DFT results

formula & symmetry & functional & remark & maximum zone-center phonon frequency (no LO-TO splitting) [cm-1] & lab value \\
\hline
CdInGaSe$_4$ & I$\bar{4}$ & r2SCAN+rVV10 & without LO-TO splitting & 257 & - \\
BeTe & F$\bar{4}$3m & r2SCAN+rVV10 & without LO-TO splitting & 462 & BeTe (F-43m): highest zone-centre phonon 461 cm⁻¹ (film, Raman scattering) \\
Li₂HgSBr₂ & Cmc2₁, orthorhombic & r2SCAN+rVV10 & without LO-TO splitting & 366 & - \\
CdSb$_2$Se$_4$ & R$\bar{3}$m & r2SCAN+rVV10 & without LO-TO splitting & 205 & - \\
ScAlO$_3$ & R3m & r²SCAN & without LO-TO splitting & 684 & - \\
hexagonal BiPO$_4$ & P3$_1$21 & r²SCAN & without LO-TO splitting & 1073 & BiPO4 (P21/c): highest zone-centre phonon 1076 cm⁻¹ (FTIR of powder) \\
ErVO$_4$ & I4$_1$/a & r²SCAN & without LO-TO splitting & 849 & ErVO4 (I41/amd): highest zone-centre phonon 890 cm⁻¹ (Raman) \\
KHoTi$_2$O$_6$ & Pmn2$_1$ & r²SCAN & without LO-TO splitting & 798 & - \\
BeB$_2$S$_4$ & Pna2$_1$ & r²SCAN & without LO-TO splitting & 774 & - \\
Sr$_4$Ga$_3$Al$_3$O$_{13}$ & P$\bar{4}$3n & r²SCAN & without LO-TO splitting & 879 & - \\
BaCdSnAs$_2$ & Cmc2$_1$ & r2SCAN+rVV10 & without LO-TO splitting & 192 & - \\
NaCu$_3$Te$_2$ & R$\bar{3}$m & r²SCAN & without LO-TO splitting & 176 & - \\
ZrOsTe & F$\bar{4}$3m & r²SCAN & without LO-TO splitting & 204 & - \\
HgSCN & C2/m & r2SCAN+D4 & without LO-TO splitting & 2130 & - \\
ThGeSiN4 & I-4 & r²SCAN & without LO-TO splitting & 878 & - \\
SrMgF$_4$ & Cmcm & r²SCAN & without LO-TO splitting & 611 & - \\